DFT results

| Formula | Space group | System | Theory | Remark | Result | observed |
|---|---|---|---|---|---|---|
| RbLi2BiBr5Cl | P1 | - | DFT-PBEsol | - | bulk modulus 13 GPa | - |
| Ta2Cr3Mn | R-3m, #166 | - | DFT-PBEsol | - | density of states within about 0.2 eV of the Fermi level 1.371 states/eV per atom; shear modulus (Hill average) 78.05 GPa; Young's modulus (Hill average) 213.2 GPa; elastic constant C11 373.3 GPa; elastic constant C12 219.4 GPa; elastic constant C13 199.6 GPa | - |
| La2RhZnC | P4/mmm, #123 | - | vdW-DF2 | - | volume 24.1 Å³/atom | - |
| Sr2HfAlO6 | Fm-3m, #225 | - | OFR2 | - | density of states within about 0.2 eV of the Fermi level 0.460 states/eV per atom | - |
| Mg4SeTe3 | R3m | -0.8% biaxial strain in the (0001) plane | TASK | - | calculated band gap 4.12 eV | - |
| BaAs | P-6m2, #187 | on the lattice of BaSb | MVS | - | calculated smallest direct gap 1.067 eV | - |
| Sc2PdAg | Fm-3m, #225 | - | TPSS | - | volume 18.8 Å³/atom | - |
| ZnGa2GeN4 | I-42m, #121 | +3% biaxial strain in the (001) plane | DFT-HSE06 | - | calculated band gap 2.69 eV | unstrained ZnGa2GeN4 (alloy, P63mc): band gap 3.02 eV |
| BaIn2Te2Se2 | C2, #5 | - | BEEF-vdW | - | volume 36.7 Å³/atom | - |
| HfCuGaAl | Pmmm, #47 | - | N12 | - | Poisson's ratio (Hill average) 0.196; longitudinal speed of sound in a polycrystal 4.906 km/s; transverse speed of sound in a polycrystal 3.018 km/s; elastic Debye temperature 397.5 K | - |
| MgAg2SnSe4 | I-42m, #121 | - | DFT-r2SCAN | - | volume 27.4 Å³/atom | - |
| Fe3GaN | Pm-3m, #221 | - | PET-OMAD-S (machine-learned potential) | - | volume 9.9 Å³/atom | - |
| Zr5Mo | C2/m | +2.4% biaxial strain in the (001) plane, other dimensions held | r²SCAN+D3(BJ)-ATM | - | density of states within about 0.2 eV of the Fermi level 1.268 states/eV per atom; energy relative to the unstrained cell 17.84 meV/atom; mean in-plane stress, positive in tension 5.243 GPa | - |
| CaCoS2O8 | C2/m, #12 | - | r²SCAN+rVV10 | - | largest spin moment on one atom 2.651 μB | - |
| Sr2PBr | I4_1/amd, #141 | - | PET-OMAD-S (machine-learned potential) | - | bulk modulus 32 GPa | - |
| Pd3Zn2Al | Cmmm, #65 | - | DFT-HSE06 | - | volume 14.2 Å³/atom | - |
| ZrNb2W | P4/mmm, #123 | - | PET-OMat-S (machine-learned potential) | without LO-TO splitting | highest zone-center phonon frequency 206 cm-1 | - |
| TaTi2SiC4 | P3m1, #156 | - | DFT-PBEsol | - | density of states within about 0.2 eV of the Fermi level 0.288 states/eV per atom | - |
| wurtzite CdSe | P6_3mc, #186 | -2% biaxial strain in the (10-10) plane | Stillinger-Weber (force field) | - | volume 26.9 Å³/atom | unstrained CdSe (P63mc): volume 28.05 Å³/atom (diffraction) |
| BaPdAlSi2 | I4mm | - | optB88-vdW | - | formation energy -0.45 eV/atom | - |
| Ca3SiO | Imma, #74 | -3.6% uniaxial strain along [010] | DFT-r2SCAN | - | energy relative to the unstrained cell 11.55 meV/atom; uniaxial stress, positive in tension -5.052 GPa | - |
| chalcopyrite ZnSnAs2 | - | - | DFT-r2SCAN | - | formation energy -0.27 eV/atom | formation enthalpy -58.6 kJ/mol |
| BaYNO | P4/mmm, #123 | - | TPSS | - | volume 18.1 Å³/atom | - |
| Na2TlInCl4 | P2/m, #10 | - | revM06 | - | calculated smallest direct gap 5.178 eV | - |